formula & space group & case & functional & result & measured \\
\hline
langasite-type Sr$_3$Ga$_3$NbSi$_2$O$_{14}$ & - & temperature: 300, mass of: Sr, mass: 23.0 & Boltzmann equation in the hybrid HSE06, with Sr's mass set to 23 & coherence fraction κ$_C$/κ$_L$ at room temperature (HSE06 phonon BTE, one element's mass changed) 30.71 %; four-phonon scattering fraction for heat-carrying phonons at room temperature (BTE, HSE06, one element's mass changed) 17.3 %; phonon mean free path at 50% cumulative lattice thermal conductivity at room temperature (BTE, HSE06, one element's mass changed) 7.8 nm; a-axis lattice thermal conductivity at room temperature (BTE, HSE06, atomic mass of one element modified) 1.83 W m-1 K-1; HSE06 phonon thermal conductivity in the b direction at room temperature from Boltzmann transport theory with one element's mass artificially altered 1.83 W m-1 K-1; κ$_{ph}$ parallel to c at room temperature from the Peierls–Boltzmann equation at the HSE06 level, with one element assigned a different mass 2.40 W m-1 K-1 & - \\
corundum-type Ga$_2$O$_3$ & - & - & PBE0 & total (electronic + ionic) dielectric constant 14.2 & Ga2O3 (alpha, corundum, R-3c): static permittivity = 18.01 (film, along c, 300 K, infrared ellipsometry with LST relation) \\
U2V2O11 & P21/c & - & AMSET without the carriers' screening of phonons (r²SCAN's bands fitted to HSE06's, with spin-orbit coupling) & AMSET-calculated electron mobility μ$_e$ at 900 K 0.0 cm²/Vs; AMSET power factor at 900 K and optimal electron doping 0.6 μW/(cm K²); Seebeck coefficient calculated with AMSET at 900 K and an electron concentration of 10¹⁹ cm⁻³ -587 μV/K; ZT at optimal n-type doping (T = 900 K, assumed κ$_L$) 0.05; electron drift mobility along the second-best axis at T = 900 K from AMSET 0.0 cm²/Vs; intrinsic electron–polar-phonon scattering rate at 900 K 920.1 per ps & - \\
BaCuCdF$_7$ & P2$_1$/c & - & Boltzmann equation in r²SCAN+U & coherence fraction κ$_C$/κ$_L$ at room temperature (r2SCAN+U, BTE) 37.48 %; mean relative phonon linewidth at room temperature (BTE, r2SCAN+U) 4.86 % & - \\
CuHg$_2$AlTe$_4$ & I-4 & temperature: 600, bands: hse06, carriers: electrons, doping: 19 & strained cells' levels (r²SCAN, without spin-orbit coupling) & CBM deformation potential E$_{def}$ 6.2 eV & - \\
SrPtGe$_2$ & Immm & - & r2SCAN & bulk modulus 90 GPa & - \\
HfTa$_3$C$_2$ & P-3m1 & - & Meep, on r²SCAN & polarization extinction ratio (PER) of the wire grid at 365 nm 33.0 dB; WGP transmission T (λ = 365 nm) 64 % & - \\
MgCd$_2$ZnTe$_4$ & I-4 & - & derived from AMSET without the carriers' screening of phonons (r²SCAN's bands fitted to HSE06's, with spin-orbit coupling), and from the phonons' Boltzmann equation (r²SCAN+rVV10) & maximum p-type thermoelectric figure of merit at 900 K (κ$_L$ scaled from 300 K) 0.69 & - \\
Fe8Co2Si & C2/m & (101) surface & r2SCAN & workfunction 3.97 eV & - \\
SrZn2Sb2 & P-3m1 & - & vdW-DF-cx & calculated density 5.77 g/cm³; formation energy with respect to competing phases 4 meV/atom; DOS(E$_F$) 0.04 per eV per atom & - \\
Sc$_2$Zr$_3$N$_4$ & C2/m & - & r2SCAN & phonon-limited resistivity at room temperature along the most conductive direction (r2SCAN) 29.34 μΩ-cm; r2SCAN electrical resistivity anisotropy ratio (max/min) 1.58; phonon contribution to the resistivity at 77 K (Ziman formula, r2SCAN meta-GGA) 2.78 μΩ-cm; temperature coefficient of the phonon-limited resistivity at room temperature in r2SCAN 0.442 % per K; Drude relaxation time at room temperature (r2SCAN) 11.9 fs; Drude plasma frequency calculated with r2SCAN 3.40 eV & - \\
Li4Sn & R-3m & - & phonons alone in r²SCAN, at 300 K & electron MFP at room temperature from r²SCAN 7.1 nm & - \\
Na2HgGeTe4 & I-42m & - & HSEsol & net magnetization 0.00 μB per atom & - \\
Ni3InGe2 & P6/mmm & compare: mixture & LDA & band gap calculated within the local density approximation 0.00 eV & - \\
ScGaS$_3$(010) & Cmc2$_1$ & - & r²SCAN+rVV10 & IP 6.70 eV & - \\
Li2ZrS3 & C2/m & - & r²SCAN+D4 & cell volume per atom 17.8 Å^3/atom & - \\
Ag$_6$VF$_{12}$(01-12) & R-3 & - & r2SCAN & workfunction 6.45 eV & - \\
skutterudite Sn$_3$Ir$_2$S$_3$(0001) & - & - & r2SCAN & IP 5.67 eV & - \\
HoAgS2 & P43212 & - & r²SCANh & ΔH$_f$ -1.60 eV/atom & - \\
Ca$_2$V$_2$O$_7$ & P-1 & - & r2SCAN & r2SCAN-BTE κ$_l$ ∥ a at room temperature 2.71 W m-1 K-1; lattice thermal conductivity along the b axis at room temperature (BTE, r2SCAN) 2.30 W m-1 K-1; κ$_{ph}$ ∥ c (300 K, BTE, r2SCAN) 2.14 W m-1 K-1; κ-weighted median phonon MFP (r2SCAN, BTE, 300 K) 8.4 nm; direction-averaged phonon thermal conductivity of the isotopically pure crystal at room temperature from the Boltzmann transport equation with r2SCAN 2.44 W m-1 K-1; proportion of heat-carrying phonon scattering due to four-phonon interactions in an r2SCAN BTE calculation at room temperature 12.9 % & - \\
KNd3Te4 & P63/mmc & - & Meep, on r²SCAN+rVV10 & polarization extinction ratio (PER) of the wire grid at 365 nm 12.9 dB; WGP transmission T (λ = 365 nm) 74 % & - \\
Ge(NH$_2$)$_2$F$_2$ & C2/m & element: N, hole: whole & r²SCAN, with a whole hole & first inflection point of the N K-edge with a full core hole 401.4 eV; N K-edge first-peak energy with a full core hole 401.9 eV; full-core-hole (FCH) N 1s photoabsorption cross section at the lowest-energy peak 1.721 Mb; position of the most intense feature in the nitrogen K-edge spectrum calculated with a full 1s hole 404.1 eV & - \\
Mg2CrGa3 & Amm2 & - & r2SCAN & maximum local magnetic moment 3.25 Bohr magnetons; magnetic polarization J 0.00 T; abs((N_↑ − N_↓)/(N_↑ + N_↓)) at E$_F$ 0.00 %; ferromagnetic stabilization energy relative to the lowest competing magnetic order -297 meV per magnetic atom & - \\
PdSO$_3$ & P2$_1$/m & - & Boltzmann equation in r²SCAN+rVV10 & wave-like tunneling fraction of the lattice thermal conductivity at room temperature from the Boltzmann transport equation with r2SCAN 4.24 %; ratio of the largest to the smallest principal lattice thermal conductivity at room temperature in r2SCAN with van der Waals interactions 8.42; smallest principal value of the lattice thermal conductivity tensor at room temperature from the Boltzmann transport equation with r²SCAN 1.26 W m-1 K-1; mean relative phonon linewidth at room temperature (dispersion-corrected r2SCAN) 2.6 %; isotropic average of the lattice thermal conductivity tensor at room temperature (Boltzmann transport, r2SCAN meta-GGA) 6.05 W m-1 K-1 & - \\